Simulation summary

rock-salt plutonium monoantimonide
functional: TM
magnetic moment: 2.50 μB per atom
experiment: saturation moment per atom 0.335 μB (magnetization along the easy [100] axis)

La2RuTiO6 in P4/mmm
functional: r2SCAN
density: 7.036 g/cm³
mean distance to the nearest neighbour: 2.102 Å
lattice constant a: 3.979 Å
lattice constant c: 7.790 Å
mean distance from the La site to its 9 nearest neighbours: 2.773 Å

trigonal Ga4Al2As3Sb3 in P3m1, ε_biax = +3% in the (0001) plane, all other strains zero
functional: r2SCAN
theoretical band gap: 0.00 eV

tetragonal niobium pentafluoride (NbF5) in P4/n, at p = 3 GPa
functional: rev-vdW-DF2
remark: doubtful
hole mass (harmonic mean over directions): 6.080 m_e

rhombohedral Sr2SbI in R-3m
functional: PET-OMat-S (machine-learned potential)
elastic constant C44: 10.60 GPa
Poisson's ratio (Hill average): 0.259
longitudinal speed of sound in a polycrystal: 2.946 km/s
transverse speed of sound in a polycrystal: 1.680 km/s
elastic Debye temperature: 161.3 K

MoCr2C in Cmcm, +0.75% uniaxial strain along [100]
functional: TM
density of states within about 0.2 eV of the Fermi level: 0.733 states/eV per atom

tetragonal carbon diselenide (CSe2) in P42/mnm, at p = 1 GPa
functional: rVV10
theoretical smallest direct gap: 1.723 eV

WSnO4 in P213
functional: r2SCAN
formation energy: -1.99 eV per atom
experiment: WSnO4 (phase not stated): formation enthalpy -1163 kJ/mol (298 K)

RbAu2PSe4 in I222, +2.25% biaxial strain in the (001) plane, other dimensions held
functional: HSE06
theoretical smallest direct gap: 2.402 eV
hole mass (harmonic mean over directions): 0.757 m_e
energy relative to the unstrained cell: 4.089 meV/atom
mean in-plane stress, positive in tension: 0.908 GPa

monoclinic Ga6N2P3Sb in Pm
functional: LDA
remark: doubtful: it includes the strain energy of another functional's geometry
formation energy: -0.22 eV per atom

orthorhombic Sc4SeS3 in Cmmm
functional: r2SCAN
density of states within about 0.2 eV of the Fermi level: 0.481 states/eV per atom

Sc4PtNi2In in R-3m
functional: r2SCAN
density: 7.045 g/cm³
mean distance to the nearest neighbour: 2.772 Å
lattice constant a: 4.648 Å
lattice constant c: 22.95 Å
mean distance from the In site to its 14 nearest neighbours: 3.036 Å

monoclinic Mg2Pd2Ga3 in C2/m
functional: TM
density of states within about 0.2 eV of the Fermi level: 0.288 states/eV per atom

monoclinic C2H9N4Te4P in Cc, at p = 2.5 GPa
functional: r2SCAN
theoretical band gap: 1.26 eV

rhombohedral Fe3In2 in R-3m
functional: PBEsol
volume: 15.2 Å³ per atom

rhombohedral NaCdI3 in R-3, (0001)-plane biaxial strain: -2%
functional: vdW-DF2
volume: 38.9 Å³ per atom

triclinic C20H16Br4FeS8Se8 in P-1, (010)-plane biaxial strain: -2.4%
functional: r²SCAN+D3(BJ)
lattice constant a: 6.498 Å
lattice constant b: 8.338 Å
lattice constant c: 32.42 Å
density: 2.881 g/cm³
mean distance to the nearest neighbour: 1.459 Å
shortest distance from Fe to its first shell of neighbours: 2.341 Å

Ag3PS4 in I-42m, -1% biaxial strain in the (001) plane
functional: GW (G0W0 from HSE06)
theoretical band gap: 2.42 eV
experiment: unstrained Ag3PS4 (Pmn21): band gap 2.43 eV (powder, diffuse reflectance)

monoclinic Si5Ge3C2 in Cm, at p = 3 GPa
functional: GFN1-xTB (tight binding)
volume: 17.3 Å³ per atom

rhombohedral ZrSnSi4CGe5 in R3
functional: LDA
remark: doubtful: it includes the strain energy of another functional's geometry
formation energy: 0.27 eV per atom

WPd8 in I4/mmm, on the lattice of WRu8
functional: HSE06
density of states within about 0.2 eV of the Fermi level: 0.399 states/eV per atom

tetragonal UFe4C4 in I4/m
functional: mBEEF
remark: doubtful: it includes the strain energy of another functional's geometry
formation energy: 0.16 eV per atom

trigonal CsMnVF6 in P312
functional: PBEsol
largest spin moment on one atom: 4.426 μB

Li7Nb12N24 in P-1, on the lattice of Li7Nb12O24
functional: r2SCAN
elastic Debye temperature: 428.3 K